Computed values

We ran HSE06 on Pt₄NiAu in P4/mmm (remark: doubtful) and found that its net magnetic moment is 0.32 μB/atom.
We ran HSE06 on the (101) surface of Cs3Au2Br in P4/mmm (8.0 Å film) and found that its mean distance to the nearest neighbour is 3.305 Å, its distance between the film's outermost nuclei is 5.827 Å and its shortest distance between two atoms is 3.129 Å.
When the (110) surface of half-Heusler ScNiBi in F-43m (10.9 Å film) is calculated with HLE16, the electron affinity is 4.10 eV.
When the (110) surface plane of AgCu₅Zn₄ in P4/mmm (film 4.2 angstroms in thickness) is calculated with HSE06 (remark: doubtful: it includes the strain energy of another functional's geometry), the surface energy is 1.06 J/m2.
When a 2D slab of AsP in R3̄m (N = 3 layers) is calculated with HSE06+D3(BJ), the density of states within about 0.2 eV of the Fermi level is 0.089 states/eV per atom.
When Cs2KNaAu2As2 in Pm is calculated with r2SCAN, the volume is 33.4 Å³/atom.
We ran MACE-MPA-0 (machine-learned potential) on neutral antisite Ga on the Pt sublattice (Ga(Pt)) (site 1 of 3) in Ca₂MnPt₄Ga₃ in P4̄m2 (30-atom cell, μ_i = μ_i(pure element)) and found that its formation energy is 1.16 eV.
When Ru at the Ta position (Ru(Ta)) in monoclinic Ba₂BiTaO₆ (site fraction 1/4) is calculated with vdW-DF-C09 (remark: doubtful), the computed widest gap near the Fermi level is 0.719 eV. In experiments on Ba2BiTaO6 (R-3), the band gap is 3.2 eV (film, 40 nm, optical absorption).